First-principles data

At the OFR2 level, L21 SnMnNi2 shows a V/N of 13.4 A^3/atom. When it is measured, the volume is 13.91 Å³/atom (diffraction). According to BLYP, marokite (Mn2CaO4) has a V/N of 11.9 A^3/atom. As measured, it has a volume of 10.89 Å³/atom (293 K, diffraction). At the LAK level, KB3O5 (space group P21/c) shows a V/N of 11.9 A^3/atom. According to r2SCAN+rVV10, B2 CoTi has a V/N of 13.2 A^3/atom.